crystal & symmetry & case & expt. & method & remark & result \\
\hline
Ba4SrSn3O12 & Im-3m & neutral O vacancy (next to 1 Sn), 40-atom cell & - & DFT (PBEsol) & - & DOS within ~0.4 eV of EF 0.645 states/eV per atom \\
HfZrCS & P-6m2 & substitutional nitrogen on the carbon site (N_C), 1 out of 8 & - & DFT (PBEsol) & - & DOS within ~0.4 eV of EF 0.239 states/eV per atom \\
Nb-Pt-Ag-Pd compound NbPtAg3Pd & Pm & - & - & SCAN+rVV10 & doubtful: it includes the strain energy of another functional's geometry & enthalpy of mixing ΔH_mix from the Cmmm end members NbPtPd4 and NbPtAg4 -18.80 meV/atom \\
RbAgInCl6 & C2 & neutral In interstitial, 27-atom cell, from the pure elements & - & DFT (PBEsol) & - & energy of formation -4.0 eV \\
SbSeCl & P21/m & - & - & EV93 & - & theoretical band-gap energy 1.1 eV \\
rhombohedral BaBiO3 & R-3 & - & - & rMS-RPBEl & - & DOS within ~0.4 eV of EF 0.089 states/eV per atom \\
NiCuAl2 & Fm-3m & Li substituting for Cu, 1 in 8 & - & PET-OMat-S (machine-learned potential) & - & substitution energy 0.0 eV \\
LuIr3B2 (lutetium iridium boride) & P6/mmm & neutral boron vacancy defect (Vac_B), supercell size: 36 atoms & - & DFT (PBEsol) & - & DOS within ~0.4 eV of EF 0.365 states/eV per atom \\
Y5TeSe5 & P-1 & neutral yttrium vacancy defect (Vac_Y) (site 2 of 3), supercell size: 33 atoms & - & DFT (PBEsol) & - & DOS within ~0.4 eV of EF 0.301 states/eV per atom \\
Ba3Al2GeSi & Imm2 & - & - & PET-MAD-S 1.6 (machine-learned potential) & - & frequency of the lowest Γ-point optical mode (negative values denote imaginary frequencies) 55.87 cm^-1 \\
BaIn2Te4 & I422 & - & - & HISS & - & theoretical band-gap energy 1.8 eV \\
UO3 & P212121 & - & UO3 (P21): band gap 2.17 eV (experimental value quoted from Idriss) & sX-LDA & - & theoretical direct band gap 3.809 eV \\
Ti-Rh-Al compound TiRh2Al8 & Immm & - & - & r2SCAN+SOC & - & DOS within ~0.4 eV of EF 0.328 states/eV per atom \\
La-Au-In compound LaAuIn & Pnma & (110) facet, film thickness 8.1 Å & - & r2SCAN meta-GGA & - & specific surface energy 1.1 J/m^2 \\
Sr-Sc-Pt-Zn compound SrScPt2Zn & I-4m2 & (100) facet, film thickness 6.3 Å & - & DFT (PBEsol) & - & DOS within ~0.2 eV of EF 0.496 states/eV per atom \\
Sc3AlO (scandium aluminum oxide) & Pmmm & - & - & DFT (PBEsol) & - & cell volume per atom 17 Å3/atom \\
CuInCrS4 & Imma & Ag substituting for Cu, 1 in 4 & - & HISS & - & DOS within ~0.4 eV of EF 0.165 states/eV per atom; spin polarization near the Fermi level 45.18 %; net μ_spin per cell 8 μ_B; largest atomic spin magnetic moment 2.981 μ_B \\
Cs2Br2ClF3 & P3m1 & - & - & SevenNet-l3i5+D3(BJ) (machine-learned potential) & doubtful: it relaxed to a cell whose proportions differ from the given one's by over 8% & formation energy per atom -1.7 eV atom⁻¹ \\
MgRuIrGe & F-43m & Li substituting for Mg, 1 in 8 & - & optB88-vdW & - & DOS within ~0.4 eV of EF 0.501 states/eV per atom \\
fluorite-type PtSn2 & Fm-3m & substitutional antimony on the tin site (Sb_Sn), 1 out of 16 & - & HSE06 hybrid DFT & - & DOS within ~0.4 eV of EF 0.313 states/eV per atom \\
RuRh2Al3 & P4/mmm & Zn substituting for Al (8-fold site), 1 in 12 & - & HSE06 hybrid DFT & - & DOS within ~0.4 eV of EF 0.215 states/eV per atom \\
Nb-Ru-Co compound NbRuCo4 & F-43m & substitutional tantalum on the niobium site (Ta_Nb), 1 out of 4 & - & DFT (PBEsol) & - & DOS within ~0.4 eV of EF 1.328 states/eV per atom; spin polarization near the Fermi level -37.82 %; net μ_spin per cell 23.39 μ_B; largest atomic spin magnetic moment 1.400 μ_B \\
CdZn3Se4 (cadmium zinc selenide) & Pmm2 & - & CdZn3Se4 (alloy, F-43m): band gap 2.46 eV (film, 15 K, photoluminescence) & r2SCAN+rVV10 & - & theoretical largest Eg near the Fermi energy 1.541 eV; theoretical highest occupied to lowest unoccupied eigenvalue gap 1.541 eV \\
RbNaCdO2 & - & (001) film, about 7 Å thick (on the ordered crystal's own axes), with K for the outermost Rb & - & DFT-LDA & - & ionization energy 4.2 eV \\
RaAs2O6 & P-31m & neutral oxygen vacancy defect (Vac_O), vs. pure elements, 27 atoms/cell & - & optB88-vdW & doubtful: it includes the strain energy of another functional's geometry & energy of formation 3.6 eV \\
Ir8Cu & I4/mmm & (100) surface, 12.1 Å film & - & r2SCAN+SOC & - & work function Φ 4.9 eV \\
Sc3GaAl4N8 (scandium gallium aluminum nitride) & Cm & neutral copper interstitial (Cu_i), vs. pure elements, 32 atoms/cell & - & DFT (PBEsol) & - & energy of formation 4.9 eV \\
NiAuSn6 & R-3 & (10-10) surface, 9.2 Å film & - & HSE06 hybrid DFT & - & theoretical band-gap energy 0.0 eV \\
chalcopyrite-ordered InGaAs2 & - & (110) facet, film thickness 10.4 Å & - & r2SCAN meta-GGA & - & ionization energy 5.1 eV \\
BaNi2Sn2O7 (barium nickel tin oxide) & I4/mmm & neutral oxygen vacancy defect (Vac_O) (3-fold site), vs. pure elements, 24 atoms/cell & - & r2SCAN meta-GGA & not the ground state; doubtful: it includes the strain energy of another functional's geometry & energy of formation 4.7 eV \\
AgSbTe2 & P-3m1 & neutral Te-on-Ag antisite (site 1 of 2), 36-atom cell & - & r2SCAN meta-GGA & - & DOS within ~0.4 eV of EF 0.462 states/eV per atom \\
zircon-type lutetium orthovanadate & I41/amd & substitutional titanium on the lutetium site (Ti_Lu), 1 out of 6 & - & r2SCAN meta-GGA & - & net μ_spin per cell 1 μ_B; largest atomic spin magnetic moment 0.746 μ_B \\